Simulation summary

alpha-cristobalite SiO2 (space group P4_12_12), at 8 GPa; revPBE+D3; computed smallest direct gap: 5.929 eV; vs lab value: SiO2 (P42/mnm) at ambient pressure: optical gap = 8.75 eV (single crystal, 290 K, optical absorption threshold)
spinel Y2CdS4, +1.5% biaxial strain in the (001) plane; DFT-r2SCAN; lowest optical phonon at the zone centre (negative if imaginary): 59.37 cm⁻¹; mean electronic relative permittivity: 5.513; long-wavelength refractive index (mean over directions): 2.348
α-Ti; DFT-PBE; density of states within about 0.2 eV of the Fermi level: 1.092 states/eV per atom; mean Fermi velocity: 2.717 10⁵ m/s; energy relative to the bcc structure: -110.4 meV/atom
GeSi5N8 (space group Pm), -3% biaxial strain in the (001) plane; DFT (LDA); hole mass (harmonic mean over directions): 1.328 m_e
Ba2SrHf3O9 (space group Cmmm); HSEsol; computed smallest direct gap: 5.304 eV
MoSeTe (space group P-6m2), +4.5% shear strain between [11-20] and [0001]; optB88-vdW; lowest optical phonon at the zone centre (negative if imaginary): 14.19 cm⁻¹
CdZrCSe (space group P3m1), -2% uniaxial strain along [0001]; SevenNet-l3i5 (machine-learned potential); energy relative to the unstrained cell: 1.392 meV/atom; uniaxial stress, positive in tension: -0.915 GPa
CeNi4Al (space group Cmmm); rSCAN (remark: doubtful: it includes the strain energy of another functional's geometry); energy of formation: -0.5 eV/atom
MgFe2Al2O6 (space group Pnnm); DFT-r2SCAN; net moment: 0.0 μB/atom
Zn2SSe (space group P3m1); DFT-HSE06; computed band gap: 2.6 eV
YIn7N8 (space group Cmmm); SevenNet-0 (machine-learned potential); bulk modulus: 155 GPa
paraelectric SnPS3, +1.5% biaxial strain in the (001) plane, other dimensions held; PBE0@PBE; computed smallest direct gap: 3.382 eV
α-MoSi2; DFT-PBEsol; volume: 13 Å³/atom; vs lab value: volume = 13.42 Å³/atom (diffraction)
ScBa2TaO6 (space group Amm2); MACE-MPA-0 (machine-learned potential); energy of formation: -3.3 eV/atom
Li2PbSb2O7 (space group I4/mmm); DFT-r2SCAN (remark: doubtful); hole mass (harmonic mean over directions): 1.372 m_e
Ce2BiO2 (space group I4/mmm); revPBE; density of states within about 0.2 eV of the Fermi level: 1.896 states/eV per atom; spin polarisation near the Fermi level: 89.19 %; largest spin moment on one atom: 0.557 μB
BaPbO3 (space group Imma); DFT-PBE; density: 7.936 g/cm³; mean distance to the nearest neighbour: 2.306 Å; lattice constant a: 6.120 Å; lattice constant b: 8.655 Å; lattice constant c: 6.202 Å; mean distance from the Pb site to its 6 nearest neighbours: 2.212 Å; vs lab value: a = 6.007, b = 8.476, c = 6.063 Å (diffraction, on the paper's own axes); BaPbO3 (perovskite, Pm-3m): density = 8.3 g/cm³
ordered InP0.25As0.75 (space group R3m), +1.5% biaxial strain in the (0001) plane; DFT-PBEsol; strain normal to the (0001) plane: -0.921 %
Sc2YN3 (space group P-3m1); MACE-MPA-0 (machine-learned potential) (remark: without LO-TO splitting); top optical phonon: 626 cm-1
Cr7Hg4Zn2Al2 (space group Fd-3m); DFT-PBE; largest spin moment on one atom: 3.330 μB
NbTi2Si2Ge (space group P2/m); DFT-r2SCAN; energy of formation: -0.5 eV/atom
ordered NiGe0.25Si0.75 (space group P2_1), -4.5% biaxial strain in the (001) plane, other dimensions held; DFT-PBEsol (remark: doubtful); energy relative to the unstrained cell: 62.84 meV/atom
ordered Cd0.5Hg0.5I2 (space group P-4m2), -2.25% biaxial strain in the (001) plane, other dimensions held; PBE+D3(BJ); lowest optical phonon at the zone centre (negative if imaginary): 11.92 cm⁻¹
Ge3Sn3N8 (space group P-6), +2.4% biaxial strain in the (0001) plane; HSE06@PBE; computed smallest direct gap: 1.337 eV
WSe3 (space group P4/nmm); DFT (LDA) (remark: doubtful); density of states within about 0.2 eV of the Fermi level: 0.325 states/eV per atom
HInO2 (space group Pnnm), on the lattice of HGaO2; DFT-PBEsol (remark: without LO-TO splitting); top optical phonon: 1696 cm-1
hexagonal CdTe; PBE+D3(BJ); shear modulus (Hill average): 12.53 GPa; Young's modulus (Hill average): 34.06 GPa; elastic constant C11: 57.75 GPa; elastic constant C12: 34.23 GPa; elastic constant C13: 27.58 GPa; vs lab value: CdTe (F-43m): shear modulus = 14.2 GPa; CdTe (zincblende, F-43m): Young's modulus = 37 GPa
Ta2WGe6 (space group C222), -4.5% uniaxial strain along [100]; DFT-PBE; computed band gap: 0.0 eV
V2ZrTi2N5 (space group Cm); DFT-r2SCAN; computed band gap: 0.0 eV
Mg3Sb2As2P2 (space group Cmm2), +0.5% uniaxial strain along [010]; DFT-r2SCAN; volume: 27 Å³/atom
InGa3Al2N6 (space group P-4m2); PBE+D3 (remark: doubtful: it includes the strain energy of another functional's geometry); energy of formation: -0.8 eV/atom
LiOH (space group P4/nmm), +2% biaxial strain in the (001) plane; PBE+D3(BJ); static permittivity: 7